Computed values

Compound & Space group & System & lab value & Theory & Result \\
\hline
InSnI$_3$ & Pnma & - & - & G0W0 from r²SCAN & electrons' onset of fast impact ionisation by G0W0 5.6 eV; holes' onset of fast impact ionisation by G0W0 4.8 eV; lifetime of electrons 15 eV above the conduction bottom by G0W0 0.53 fs; calculated band gap by G0W0, as the ionisation rates use it 1.96 eV \\
Mg$_3$BiSb$_5$ & I2$_1$2$_1$2$_1$ & temperature: 900, carriers: electrons, doping: 19 & - & strained cells' stresses (r²SCAN+rVV10) & longitudinal modulus, as AMSET was given it 50 GPa \\
SrIr$_2$Ge$_2$ & I4/mmm & - & - & r²SCAN+rVV10 & bulk modulus 113 GPa \\
vanadium(IV) sulfide & I$\bar{4}$m2 & - & - & HSE06 & calculated band gap 0.25 eV \\
HfTeO$_5$ & C2/c & - & - & r2SCAN & lattice thermal conductivity along a at 300 K by the Boltzmann equation in r2SCAN 18.01 W/(m K); lattice thermal conductivity along b at 300 K by the Boltzmann equation in r2SCAN 9.36 W/(m K); lattice thermal conductivity along c at 300 K by the Boltzmann equation in r2SCAN 8.08 W/(m K); free path beyond which half of the heat is carried at 300 K by the Boltzmann equation in r2SCAN 40.2 nm; mean lattice thermal conductivity with one isotope of each element at 300 K by the Boltzmann equation in r2SCAN 12.55 W/(m K); share of the heat-carrying phonons' scattering that is by four-phonon collisions at 300 K by the Boltzmann equation in r2SCAN 6.4 % \\
scandium orthoaluminate & R3m & temperature: 300, grain: 20 & - & r2SCAN & lattice thermal conductivity in its best direction at 300 K by the Boltzmann equation in r2SCAN 22.58 W/(m K); mean lattice thermal conductivity with one isotope of each element at 300 K by the Boltzmann equation in r2SCAN 21.27 W/(m K); share of the heat-carrying phonons' scattering that is by four-phonon collisions at 300 K by the Boltzmann equation in r2SCAN 4.0 %; free path beyond which half of the heat is carried at 300 K by the Boltzmann equation in r2SCAN 57.1 nm; lattice thermal conductivity along a at 300 K by the Boltzmann equation in r2SCAN 22.58 W/(m K); lattice thermal conductivity along b at 300 K by the Boltzmann equation in r2SCAN 22.58 W/(m K) \\
Pd$_3$CuH$_4$ & Pbam & - & - & r2SCAN & energy of formation -0.02 eV per atom \\
Co$_2$Al$_2$GeO$_8$ & C2/m & - & - & r²SCAN+U & bulk modulus 198 GPa \\
LiCa$_2$SbO & P4/mmm & - & - & G0W0 from r²SCAN (with r²SCAN's spin-orbit coupling added) & calculated least direct gap by G0W0 with spin-orbit coupling 1.45 eV; calculated excess of the least direct gap over the band gap by G0W0 with spin-orbit coupling 0.00 eV \\
SrCa3BiTe3 & Pm-3m & - & - & anisotropic Eliashberg theory in r²SCAN & superconducting temperature by anisotropic Eliashberg theory in r2SCAN 0.0 K \\
ordered Hf$_{1.5}$Ti$_{0.5}$Ni & Fd$\bar{3}$m & - & - & r2SCAN & shear modulus 57 GPa; Young's modulus 150 GPa \\
Sc3S4 & R-3m & - & - & r2SCAN & energy of formation -2.11 eV per atom \\
ScZr3Os4 & Im-3m & (211) surface & - & PBEsol & work function 3.37 eV \\
SrZn$_2$O$_3$ & Imm2 & - & - & r2SCAN & density 5.59 g/cm³; energy above competing phases 38 meV/atom; cohesive energy 4.27 eV/atom \\
HgTe$_7$ & P3$_1$21 & - & - & r²SCAN+rVV10 & volume 33.5 Å³ per atom \\
BiZrNbO$_6$ & Pna2$_1$ & - & - & HSEsol & calculated band gap 4.27 eV \\
ZnGeSb2 & P-42c & - & - & r²SCAN+rVV10 & energy of formation -0.02 eV per atom \\
K$_3$CuO$_4$ & P2/c & temperature: 300 & - & Boltzmann equation in PET-MAD, on a structure that the potential relaxed and DFT didn't & share of the lattice thermal conductivity that is tunnelling between modes at 300 K by the Boltzmann equation in a learned potential 23.37 %; share of the heat-carrying phonons' scattering that is by four-phonon collisions at 300 K by the Boltzmann equation in a learned potential 14.2 %; free path beyond which half of the heat is carried at 300 K by the Boltzmann equation in a learned potential 10.3 nm; lattice thermal conductivity along a at 300 K by the Boltzmann equation in a learned potential 1.68 W/(m K); lattice thermal conductivity along b at 300 K by the Boltzmann equation in a learned potential 1.22 W/(m K); lattice thermal conductivity along c at 300 K by the Boltzmann equation in a learned potential 1.22 W/(m K) \\
MgZnTe2 & I-42d & - & - & QSGW & calculated band gap 3.65 eV \\
Sr$_3$Ti$_3$O$_8$ & Pmmm & - & - & r2SCAN & volume 12.8 Å³ per atom \\
Mn3FeCrS5 & P3m1 & - & - & r2SCAN & energy of formation -0.90 eV per atom \\
elemental silicon & Imma & - & Si (Fd-3m): electron mass = 0.26 mₑ (a conductivity mass), hole mass = 0.55 m_e (averaged mass) & r2SCAN & electron mass in the lightest direction 0.13 mₑ; electron mass in the heaviest direction 2.95 mₑ; electrons' distance to the next band at their edge 0.05 eV; electrons' least distance to the next band, among the states near their edge 0.01 eV; distance from the electrons' edge to the other spin's 0.00 eV; hole mass in the lightest direction 0.33 mₑ \\
TiV$_2$O$_7$ & P2$_1$/c & - & - & r²SCAN+U & density 2.84 g/cm³; energy above competing phases 28 meV/atom \\
K$_2$NpO$_4$ & I4/mmm & - & - & r²SCAN+U & bulk modulus 65 GPa \\